Calculated properties

hybrid DFT (HSE06) gives ZnCrO<sub>2</sub> in #65 a net magnetic moment μ of 0.00 Bohr magnetons per atom.
LDA (VWN) gives IrMn in #123 a net magnetic moment μ of 0.00 Bohr magnetons per atom.
DFT (PBEsol) gives ScIrCoSn in #216 a net magnetic moment μ of 0.26 Bohr magnetons per atom.
mBEEF predicts that GdAgOSe in P4/nmm has a net magnetic moment μ of 1.75 Bohr magnetons per atom.
BEEF-vdW gives Sr<sub>4</sub>Hf<sub>3</sub>RuO<sub>12</sub> in #123 (lattice parameters set to Ba<sub>4</sub>Hf<sub>3</sub>RuO<sub>12</sub> values) a net magnetic moment μ of 0.11 Bohr magnetons per atom.
r2SCAN-L gives MoCo<sub>2</sub>Pt in #123 a net magnetic moment μ of 0.44 Bohr magnetons per atom.
rev-vdW-DF2 predicts that V<sub>2</sub>SSe<sub>3</sub> in #25 (lattice parameters set to Mo<sub>2</sub>SSe<sub>3</sub> values) has a net magnetic moment μ of 0.31 Bohr magnetons per atom.
DFT-LDA gives USbBi in P4/nmm (+3.6% biaxial strain in the (001) plane) a net magnetic moment μ of 0.00 Bohr magnetons per atom.
DFT (PBEsol) gives CmCl<sub>3</sub> in #176 (+3.6% shear, axes [11-20] and [1-100]) a net magnetic moment μ of 1.75 Bohr magnetons per atom.
AM05 predicts that KNaMnH<sub>6</sub> in #119 has a net magnetic moment μ of 0.33 Bohr magnetons per atom.
DFT (PBEsol) gives Cs<sub>2</sub>NiRhS<sub>4</sub> in #13 a net magnetic moment μ of 0.12 Bohr magnetons per atom.
r2SCAN-L gives Fe<sub>6</sub>AlSi in #123 a net magnetic moment μ of 1.69 Bohr magnetons per atom. Experiment gives Fe3Al0.5Si0.5 (alloy, Fm-3m) a saturation moment per atom of 1.18 μB (spontaneous magnetisation at 300 K, vibrating sample magnetometer).
DFT (PBEsol) gives Sc<sub>4</sub>CoCu<sub>3</sub> in #123 (-3.6% biaxial strain parallel to (001)) a net magnetic moment μ of 0.03 Bohr magnetons per atom.
HSE12s predicts that Fe2CoMn3 in P2/m (at 8 GPa) has a net magnetic moment μ of 0.00 Bohr magnetons per atom.
DFT (r2SCAN) gives FeMo in #129 (remark: not the ground state) a net magnetic moment μ of 1.23 Bohr magnetons per atom.
DFT (r2SCAN) predicts that Co<sub>3</sub>Pt<sub>4</sub>Cu<sub>5</sub> in #156 (uniaxial [11-20] strain of -1.5%) has a net magnetic moment μ of 0.51 Bohr magnetons per atom.
hybrid DFT (HSE06) predicts that Gd2TaNbO8 in P2 has a net magnetic moment μ of 1.17 Bohr magnetons per atom.
hybrid DFT (HSE06) predicts that Fe<sub>4</sub>Co<sub>4</sub>SiGe<sub>3</sub> in #2 (remark: doubtful: the cells may be in different spin or electronic states, so their differences needn't come from the stated change) has a net magnetic moment μ of 1.30 Bohr magnetons per atom.
DFT (PBEsol) predicts that Ni<sub>3</sub>Co<sub>4</sub>Ga in #123 has a net magnetic moment μ of 0.94 Bohr magnetons per atom.
hybrid DFT (HSE06) predicts that TiCo in #221 (uniaxial [111] strain of -3.6%) (remark: doubtful) has a net magnetic moment μ of 0.46 Bohr magnetons per atom.
r2SCAN+D3(BJ)-ATM gives Lu5TiZn6 in Immm a net magnetic moment μ of 0.13 Bohr magnetons per atom.
DFT (r2SCAN) gives Pb<sub>2</sub>VO<sub>4</sub> in #139 a net magnetic moment μ of 0.14 Bohr magnetons per atom.
DFT (r2SCAN) predicts that Sc<sub>2</sub>MnAlO<sub>6</sub> in #146 has a net magnetic moment μ of 0.40 Bohr magnetons per atom.
rMS-RPBEl gives MnAuNiAl in #47 (lattice parameters set to MnRhNiAl values) a net magnetic moment μ of 1.00 Bohr magnetons per atom.
rSCAN gives iron hemiboride (Fe<sub>2</sub>B) in #140 (pressure: 1.5 GPa) a net magnetic moment μ of 1.55 Bohr magnetons per atom. When Fe2B (I4/mcm) is measured, the net moment is 1.27 μB/atom (at a low temperature, by magnetometry, on a single crystal).
hybrid DFT (HSE06) predicts that NpRh2Ge2 in I4/mmm (+1.5% biaxial strain in the (110) plane, other dimensions held) has a net magnetic moment μ of 0.85 Bohr magnetons per atom.
DFT (PBEsol) gives Os2Fe4GaSn in Amm2 (+2.4% biaxial strain in the (010) plane) a net magnetic moment μ of 1.26 Bohr magnetons per atom.
DFT-LDA gives CrPt<sub>6</sub>Tl in #123 a net magnetic moment μ of 0.27 Bohr magnetons per atom.
optPBE-vdW gives Zr<sub>4</sub>Ir<sub>2</sub>Co in #166 (pressure: 16 GPa) a net magnetic moment μ of 0.12 Bohr magnetons per atom.
hybrid DFT (HSE06) gives TaMoCo3Al3 in Pmm2 a net magnetic moment μ of 0.67 Bohr magnetons per atom.
DFT (r2SCAN) gives WCoPt<sub>6</sub> in #69 a net magnetic moment μ of 0.34 Bohr magnetons per atom.
WC gives CrGa in #221 a net magnetic moment μ of 0.00 Bohr magnetons per atom.